1. Be2CuAlTe4 (space group I-42m): HSE06 hybrid DFT calculated minimum vertical band gap 2.514 eV, G_VRH 33.34 GPa, aggregate Young's modulus Y (VRH) 83.35 GPa, single-crystal elastic constant C11 86.85 GPa, single-crystal elastic constant C12 40.82 GPa, single-crystal elastic constant C13 39.69 GPa
2. barium orthovanadate (space group R-3m, #166): HSE06 hybrid DFT calculated minimum vertical band gap 5.622 eV, directionally averaged hole effective mass (harmonic mean) 2.207 mₑ; vs lab value: optical gap = 3.57 eV (powder, diffuse reflectance edge)
3. Li2MgSnS4 (space group I-4): HSE12s calculated minimum vertical band gap 3.771 eV
4. Ga2Zn2O5 (space group P-3m1, #164): TASK calculated minimum vertical band gap 3.244 eV
5. Ag2Li2TiS4 (space group I-42m, #121), uniaxial strain ∥ [001]: +2%: DFT (PBEsol) calculated minimum vertical band gap 2.031 eV
6. NaC9H7O7 (space group P-1, #2), -1.5% uniaxial deformation along [001], cell otherwise fixed: HSE06 hybrid DFT calculated minimum vertical band gap 4.477 eV
7. Ca2CdO3 (space group Immm, #71), keeping the Ca2MgO3 lattice: r2SCAN+D3(BJ) calculated minimum vertical band gap 3.792 eV
8. Zr2TiSn2Se10 (space group P3m1, #156), -2.4% uniaxial deformation along [1-100], cell otherwise fixed: HSE06+D3 calculated minimum vertical band gap 0.845 eV, strain energy per atom 5.293 meV/atom, tension-positive uniaxial stress -2.995 GPa